| Compound | Space group | System | experimental value | Theory | Remark | Result |
|---|---|---|---|---|---|---|
| InLi₂SbSe₄ | I4̄m2 | (100)-oriented surface, 13.9 Å thick film | - | PBEsol | - | work function Φ 4.8 eV |
| Bi₆AuPd | R3̄ | (112̄0)-oriented surface, 7.0 Å thick film | - | HISS | - | calculated E_g 0.0 eV |
| EuC₂ (europium dicarbide) | I4/mmm | - | - | HSE06 | - | electronic density of states near the Fermi level (within about 0.2 eV) 0.408 states/eV per atom; spin polarization around the Fermi energy 82.82 %; largest on-site spin moment 6.685 μ_B |
| NiRhSrSb₂ | P4/nmm | (100)-oriented surface, 4.5 Å thick film | - | PBEsol | - | electronic density of states near the Fermi level (within about 0.2 eV) 0.846 states/eV per atom |
| Rh₂V₃Ta₃ | R32 | - | - | HSE06 | - | calculated E_g 0.0 eV |
| ZrHf₃S₂Se₆ | Pm | sheet, 2-layer stack | - | TPSS | doubtful | effective mass of electrons 0.39 m₀ |
| MnFePt3Ni3 | Pmmm | - | - | SOGGA11 | - | net spin moment 1.2 μ_B/atom |
| AlGa₂InP₂As₂ | Fmm2 | - | - | GFN1-xTB (tight binding) | - | modulus of rigidity (Hill average) 30.57 GPa; E_Hill 79.70 GPa; polycrystalline Poisson's ratio ν (Hill average) 0.303; H_V (empirical estimate) 4.616 GPa; longitudinal sound velocity v_l (polycrystalline) 4.949 km s⁻¹; shear sound speed (polycrystalline) 2.629 km s⁻¹ |
| Cd2Zn5S6Te | R3m | neutral Cu interstitial, 42-atom cell | - | r2SCAN | - | largest displacement magnitude among host-lattice atoms 0.210 Å |
| AlMg₃Pd₄ | Im3̄m | - | - | AM05 | doubtful: it includes the strain energy of another functional's geometry | PdAl–PdMg mixing energy (Pm3̄m endmembers as reference) -12.35 meV atom⁻¹ |
| ZnAlMn₂ | P4/mmm | - | - | LDA | - | electronic density of states near the Fermi level (within about 0.4 eV) 0.756 states/eV per atom; spin polarization around the Fermi energy -56.20 %; largest on-site spin moment 2.145 μ_B; MAE per atom (> 0 for easy axis) -0.038 meV atom⁻¹; K_u -0.492 MJ/m³; orbital part of the moment on the most strongly magnetic element 0.041 μ_B |
| Ru₃CoNi₂Si₄ | P2/m | - | - | MACE-MPA-0 (machine-learned potential) | - | B_0 222 GPa |
| Zn₃CdCsAs₃ | Pmm2 | Ga dopant on a Zn site (site 2 of 3), 1/12 substitution | - | r2SCAN | doubtful | substitutional energy 0.4 eV |
| Mg3PtGa3Ge2 | P-62m | As substituting for Ge, 8.33% As | - | r2SCAN | doubtful | electronic density of states near the Fermi level (within about 0.4 eV) 0.185 states/eV per atom |
| Pd₃Ir₂ | R3̄m | Pt dopant on a Pd site (next to 3 Ir and 9 Pd), 1/21 substitution | - | PBEsol | - | electronic density of states near the Fermi level (within about 0.4 eV) 1.244 states/eV per atom |
| Y3Cu2Zn4 | C2/m | (001) surface, 22.7 Å film | - | r2SCAN | - | specific surface energy 1.1 J/m^2 |
| ZnHg₃Te₄ | R3m | In dopant on a Zn site, 1/4 substitution | - | HSE06 | - | calculated highest occupied to lowest unoccupied eigenvalue gap 0.000 eV |
| PbLa₅SiO₁₂ | C2 | - | - | HSE12 | - | volume per atom 15 Å^3/atom |
| InCuPd₂ | P3m1 | (112̄0)-oriented surface, 8.7 Å thick film | - | r2SCAN | - | specific surface energy 0.5 J/m^2 |
| CrMo | - | (110) film, thickness ≈ 10 Å, Fe substituted for the outermost Cr | - | r2SCAN | doubtful | largest on-site spin moment 2.639 μ_B |
| La2AgCu | Pmc21 | - | - | MACE-MPA-0 (machine-learned potential) | - | enthalpy of formation -0.2 eV/atom |
| Fe7Al2 | P-3m1 | - | - | HISS | - | electronic density of states near the Fermi level (within about 0.4 eV) 0.251 states/eV per atom; spin polarization around the Fermi energy -5.05 %; largest on-site spin moment 2.958 μ_B |
| In2AsSb | I-42d | (110) surface, 8.9 Å film | InAs0.50Sb0.50 (alloy, zinc blende, F-43m): band gap 0.11 eV (film, 5 K, magneto-infrared transmission) | HSE06 | - | calculated E_g 1.4 eV |
| In4AlP2As3 | Cm | neutral In vacancy (site 1 of 4), 30-atom cell | - | r2SCAN | doubtful: the moment doesn't fit the electron count, so bands are partly filled on this k-mesh | total magnetic moment per cell 2.07 μ_B; largest on-site spin moment 0.352 μ_B |